Task: estimate the r²SCAN result for TiRh3Al2 in P-3m1, trigonal.
Answer: shear modulus 54 GPa and Young's modulus 149 GPa

Q: What does HSE give for K2CuVTe4 in Fddd, orthorhombic?
A: The calculated least direct gap is 1.10 eV and the calculated band gap with spin-orbit coupling is 0.82 eV.

Q: What does r²SCAN give for Ta4BeSi3As4 in Pm?
A: The volume is 16 Å³/atom.

Task: estimate the r2SCAN+U result for titanium(IV) oxide in C2/m, monoclinic.
Answer: volume 12 Å³/atom
Experiment gives TiO2 (P42/mnm) a volume of 10.39 Å³/atom (diffraction).

Task: estimate the DD-r2SCANH with spin-orbit coupling result for RbNbSe2 in P63/mmc.
Answer: excess of the least direct gap over the band gap by DD-r2SCANH 0.23 eV

Task: estimate the r²SCAN result for K2TaMo5Te6 in Pm, monoclinic.
Answer: net magnetic moment 0.0 μB/atom

Q: What does r²SCAN give for MgAlF5 in C2/c, monoclinic?
A: The formation energy is -3.8 eV/atom.

Task: estimate the r²SCAN result for the (10-11) surface of carborundum in R3m, rhombohedral (remark: may be polar).
Answer: surface energy 3.2 J/m2
As measured, SiC (hexagonal, P63mc) has a mean surface energy of 3 J/m².